| Compound | Symmetry | Functional | Result | measured |
|---|---|---|---|---|
| sodium nitrate | Cc | PBEsol | electronic permittivity 2.17; lowest optical vibration at Γ 60 cm⁻¹; highest vibration at Γ, with the longitudinal shift 1466 cm⁻¹; mean frequency of the polar vibrations 101 cm⁻¹ | - |
| Sr4NaB3N6 | Im-3m | r²SCAN | electronic permittivity 3.82; lowest optical vibration 79 cm⁻¹; highest vibration at Γ, with the longitudinal shift 1746 cm⁻¹; polar coupling factor 1/ε∞ − 1/ε0 0.179 | - |
| famatinite-type InGa3P4 | I-42m | r²SCAN | electronic permittivity 9.53; lowest optical vibration at Γ 94 cm⁻¹; highest vibration at Γ, with the longitudinal shift 395 cm⁻¹ | - |
| Sr4Sb2O | I4mm | r²SCAN | electronic permittivity 7.17 | - |
| tantalum dioxyfluoride | P4/mmm | HSE06 | electronic permittivity 3.84; lowest optical vibration at Γ -144 cm⁻¹; highest vibration at Γ, with the longitudinal shift 952 cm⁻¹ | - |
| MgLiF3 | Pnma | r²SCAN | electronic permittivity 1.97; lowest optical vibration -36 cm⁻¹; highest vibration at Γ, with the longitudinal shift 652 cm⁻¹ | - |
| ZrNCl | P4/nmm | r²SCAN | electronic permittivity 5.53; lowest optical vibration at Γ -59 cm⁻¹; highest vibration at Γ, with the longitudinal shift 716 cm⁻¹ | ZrNCl (R-3m): electronic permittivity = 5 (in the basal plane, optical reflectivity) |
| MoLaN3 | R3c | r²SCAN | electronic permittivity 11.80; lowest optical vibration at Γ 93 cm⁻¹; highest vibration at Γ, with the longitudinal shift 942 cm⁻¹ | - |